Simulation summary

With PET-OMat-S (machine-learned potential), we obtain for calcite-type nitrate of soda (at p = 2 GPa) an average volume per atom of 12.2 A^3/atom. Experimentally, NaNO3 (R-3c) at ambient pressure has a volume of 12.48 Å³/atom (293 K, diffraction). Calculations on Ta6O in C2/m with MACE-MPA-0 (machine-learned potential) yield an average volume per atom of 16.7 A^3/atom. Calculations on MgZn2O3 in P3m1 (at p = 2 GPa) with vdW-DF-cx yield an average volume per atom of 12.0 A^3/atom. With PET-OMat-S (machine-learned potential), we obtain for sulphur in P3221 an average volume per atom of 34.5 A^3/atom. When S (Fddd) is measured, the volume is 25.32 Å³/atom (diffraction). With PET-OMat-S (machine-learned potential), we obtain for C15 ZrZn2 an average volume per atom of 17.0 A^3/atom. Experiment gives ZrZn2 (Fd-3m) a volume of 16.86 Å³/atom (diffraction). Calculations on elemental silicon in Ia-3 with PBEsol yield an average volume per atom of 18.0 A^3/atom. Experiment gives it a volume of 18.26 Å³/atom (diffraction). Calculations on HfSnO4 in P-4m2 with PBEsol yield an average volume per atom of 11.2 A^3/atom. Calculations on Cd2Na in P63/mmc (at 6 GPa) with PBE yield an average volume per atom of 20.5 A^3/atom. Calculations on Pt3PdSi4 in Pm (under biaxial strain of +1.2% in the (100) plane) with SevenNet-l3i5 (machine-learned potential) yield an average volume per atom of 15.5 A^3/atom. With PBE, we obtain for TiW5 in Cmmm (at p = 3 GPa) an average volume per atom of 16.0 A^3/atom. With PBE, we obtain for titanium monosilicide in Cmmm (initial space group Amm2) an average volume per atom of 14.6 A^3/atom. Calculations on Mo2STe3 in P3m1 with optB88-vdW yield an average volume per atom of 24.5 A^3/atom.